Computed values

RPBE run on LaOBr in P4/nmm (remark: it relaxed far from the starting structure) finished: volume = 29.3 Å³/atom [expt.: volume = 21.07 Å³/atom (diffraction)]
optB86b-vdW run on Rb2AgVS4 in Fddd finished: lattice constant a = 5.771 Å, lattice constant b = 13.246 Å, lattice constant c = 22.916 Å [expt.: a = 5.82, b = 13.359, c = 23.184 Å (diffraction, on the paper's own axes)]
HSE06 hybrid DFT run on KH3Se2O6 in Pbcn finished: lattice constant a = 16.454 Å, lattice constant b = 6.428 Å, lattice constant c = 6.442 Å
r2SCAN0 run on Li2SiO3 in Cmc21, r²SCAN-relaxed geometry finished: theoretical least direct gap = 8.66 eV
HSEsol run on spinel MnFe2O4 in Fd-3m finished: bulk modulus = 185 GPa [expt.: bulk modulus = 185 GPa (spinel)]
RPBE run on rock salt NaBr in Fm-3m finished: static dielectric constant = 8.5 [expt.: static permittivity = 6.11 (NaCl structure, 200 K)]
BEEF-vdW run on rock salt HoN finished: lattice constant a = 4.887 Å [expt.: a = 4.874 Å (diffraction)]
PBE0 run on fluorite-type SrF2 finished: formation energy = -4.10 eV/atom [expt.: formation enthalpy = -289 kcal/mol (298 K)]
r2SCAN0 run on rhombohedral BiI3 in R-3 finished: volume = 46.0 Å³/atom [expt.: volume = 42.23 Å³/atom (diffraction)]
BLYP run on 2H-SnS2 in P-3m1 (remark: it relaxed far from the starting structure) finished: lattice constant a = 3.795 Å, lattice constant c = 10.719 Å [expt.: a = 3.65, c = 5.88 Å (hexagonal)]
PET-OMat (a learned potential that was trained on PBE), at its own relaxed structure and not DFT's run on orthorhombic SnSe in Pnma finished: formation energy = -0.44 eV/atom [expt.: formation enthalpy = -0.466 eV/atom (298 K)]
MS2 run on TlAsS2 in P21/c finished: theoretical least direct gap = 1.97 eV [expt.: band gap = 2.25 eV (lorandite, single crystal, polarized optical spectroscopy)]